{"compound": "tetragonal Pb2Se2SnTe", "space_group": "I4/mmm", "system": "(110) face, d_slab = 12.2 Å", "method": "r2SCAN", "ionization potential [eV]": 3.85}
{"compound": "orthorhombic AlAs2Ga", "space_group": "Pmn2_1", "system": "(100) face, d_slab = 10.1 Å", "method": "LDA", "ionization potential [eV]": 5.34}
{"compound": "Bi2Se2Te", "system": "sheet", "method": "HSE06", "ionization potential [eV]": 6.40}
{"compound": "monoclinic As2Se3", "space_group": "P21/c", "system": "sheet, 1 layer", "method": "r2SCAN+D3(BJ)", "ionization potential [eV]": 5.69}
{"compound": "trigonal AlAsCa", "space_group": "P3m1", "system": "(11-20) face, d_slab = 7.9 Å", "method": "LDA", "ionization potential [eV]": 3.25}
{"compound": "CdSnP2", "space_group": "R3m", "system": "(11-20) surface, 4.2 Å film", "method": "PBE", "ionization potential [eV]": 5.53}
{"compound": "Al5PAs4", "space_group": "R3m", "system": "(11-20) surface, 4.0 Å film", "method": "PBE", "ionization potential [eV]": 5.70}
{"compound": "Sc2AlN3", "space_group": "Immm", "system": "(001) surface, 9.2 Å film", "method": "PBE", "ionization potential [eV]": 3.28}
{"compound": "monoclinic Bi2Sb4Se6Te3", "space_group": "C2/m", "system": "freestanding sheet, 2-layer", "method": "r2SCAN", "ionization potential [eV]": 5.48}
{"compound": "SnPtS4", "system": "sheet", "method": "HSE06", "ionization potential [eV]": 6.73}
{"compound": "orthorhombic O4SiSn", "space_group": "Cmmm", "system": "(010) face, d_slab = 6.4 Å", "method": "PW91", "ionization potential [eV]": 7.43}
{"compound": "rhombohedral CSc2Se", "space_group": "R-3m", "system": "(11-20) face, d_slab = 7.0 Å", "method": "PBEsol", "ionization potential [eV]": 4.03}
{"compound": "orthorhombic O4TiV", "space_group": "Pmn2_1", "system": "(100) face, d_slab = 7.4 Å", "method": "PBE+U", "remark": "doubtful: the result may owe much to the strain of another method's geometry", "ionization potential [eV]": 4.90}
{"compound": "orthorhombic GeS", "system": "freestanding sheet, 3-layer", "method": "rVV10", "ionization potential [eV]": 5.12, "measured": "GeS (orthorhombic layered, Pnma): ionisation energy = 5.74 eV (XPS)"}
{"compound": "half-Heusler TiPtGe", "space_group": "F-43m", "system": "(110) surface, 10.5 Å film", "method": "PBEsol", "ionization potential [eV]": 4.34}
{"compound": "monoclinic Al6As4PSb", "space_group": "Cm", "system": "(010) face, d_slab = 12.3 Å", "method": "HSE06@PBE", "ionization potential [eV]": 5.56}
{"compound": "InGa2As3", "space_group": "Imm2", "system": "(100) surface, 8.2 Å film", "method": "PBE+D3(BJ)", "ionization potential [eV]": 4.88}
{"compound": "orthorhombic GaInP2", "space_group": "Pmn2_1", "system": "(100) face, d_slab = 6.0 Å", "method": "PBEsol", "ionization potential [eV]": 5.54}
{"compound": "orthorhombic O3Sb2", "space_group": "Pccn", "system": "(001) face, d_slab = 10.8 Å", "method": "PBEsol", "ionization potential [eV]": 5.38}
{"compound": "ScInAl2N4", "space_group": "P3m1", "system": "(11-20) surface, 6.6 Å film", "method": "r2SCAN", "ionization potential [eV]": 4.98}
{"compound": "monoclinic O6Pb5Sn", "space_group": "Pm", "system": "freestanding sheet, 1L", "method": "PBE0@PBE", "remark": "doubtful", "ionization potential [eV]": 5.26}
{"compound": "trigonal AsGaInSb", "space_group": "P3m1", "system": "(11-20) face, d_slab = 10.7 Å", "method": "B3LYP", "ionization potential [eV]": 5.25}
{"compound": "N5Ta3", "system": "(001) thin film, ~10 Å thick, outermost Ta replaced by Sb", "method": "HSE06@PBE", "ionization potential [eV]": 5.72}
{"compound": "BeGeAs2", "space_group": "P3m1", "system": "(11-20) surface, 3.8 Å film", "method": "PBEsol", "ionization potential [eV]": 5.60}
{"compound": "monoclinic PtS2Se2Sn", "space_group": "Pm", "system": "freestanding sheet, 1L", "method": "LDA", "remark": "doubtful", "ionization potential [eV]": 5.60}
{"compound": "BiSb2ScTe6", "system": "freestanding sheet", "method": "HSE06", "remark": "doubtful", "ionization potential [eV]": 5.74}
{"compound": "tetragonal Br2CsLi", "space_group": "P4/nmm", "system": "(100) face, d_slab = 10.5 Å", "method": "PBE+D3", "ionization potential [eV]": 6.03}
{"compound": "cubic Ge", "space_group": "Ia-3", "system": "(110) face, 4.9 Å thick hydrogen-passivated film", "method": "LDA", "ionization potential [eV]": 4.97}
{"compound": "GeTiO4", "space_group": "Cmmm", "system": "(100) surface, 6.5 Å film", "method": "PBE", "ionization potential [eV]": 7.76}
{"compound": "alpha-OPb", "system": "freestanding sheet, 3-layer", "method": "LDA", "ionization potential [eV]": 4.49}
{"compound": "monoclinic AsGaIn2Sb2", "space_group": "Cm", "system": "(010) face, d_slab = 4.5 Å", "method": "r2SCAN", "ionization potential [eV]": 5.15}
{"compound": "Au2O3", "space_group": "Fdd2", "system": "(010) surface, 6.4 Å film", "method": "HSE06@PBE", "remark": "doubtful: the step to a band edge, which was taken from another method's bands, may not hold here", "ionization potential [eV]": 7.37}